* KLaTl2I6 (R3): HSE06 lowest optical phonon at the zone centre (negative if imaginary) 23.07 cm⁻¹
* MoVS3Se (P3m1): HSE06+D3(BJ) volume 17.0 Å³/atom
* Li6PO5Br (F-43m): PBEsol volume 10.9 Å³/atom
* Rb3CrO3F3 (R3): PBEsol theoretical band gap 2.52 eV
* VWSe2Te2 (P-6m2): PBEsol+DMFT largest lasting moment of a d shell in the paramagnet 0.865 μB, largest instantaneous moment of a d shell 2.054 μB, mass enhancement of the quasiparticles 1.790
* MgPt (P4/mmm): HSEsol (remark: doubtful) mean Fermi velocity 12.69 10⁵ m/s
* ordered LaCoSn0.5Si0.5 (P4mm): MACE-MPA-0 (machine-learned potential) bulk modulus 58 GPa
* LiLuS2 (I4_1/amd): PBEsol static dielectric constant 19.1
* TiGe (Pnma): r2SCAN volume 15.9 Å³/atom
* MgCoNi2C (P4/mmm): r2SCAN volume 10.7 Å³/atom
* Mo2N (I41/amd): rev-vdW-DF2 density of states within about 0.2 eV of the Fermi level 0.700 states/eV per atom
* PbHfO3 (Ima2): PBEsol volume 14.9 Å³/atom [experiment: PbHfO3 (Pbam): volume = 13.97 Å³/atom (diffraction)]
* TaH (Cccm): r²SCAN+rVV10 density of states within about 0.2 eV of the Fermi level 0.215 states/eV per atom, mean Fermi velocity 6.976 10⁵ m/s
* TiMoNi (I4mm): PBEsol density of states within about 0.2 eV of the Fermi level 0.937 states/eV per atom, mean Fermi velocity 2.750 10⁵ m/s, shear modulus (Hill average) 41.29 GPa, Young's modulus (Hill average) 116.1 GPa, elastic constant C11 312.9 GPa, elastic constant C12 136.6 GPa
* Ba2TiPdO6 (Fm-3m): PBEsol (remark: doubtful) static dielectric constant 66.2
* MoAl2Cu (P4/mmm): r2SCAN resistivity times mean free path, ρλ (along c) 8.237 10⁻¹⁶ Ω m²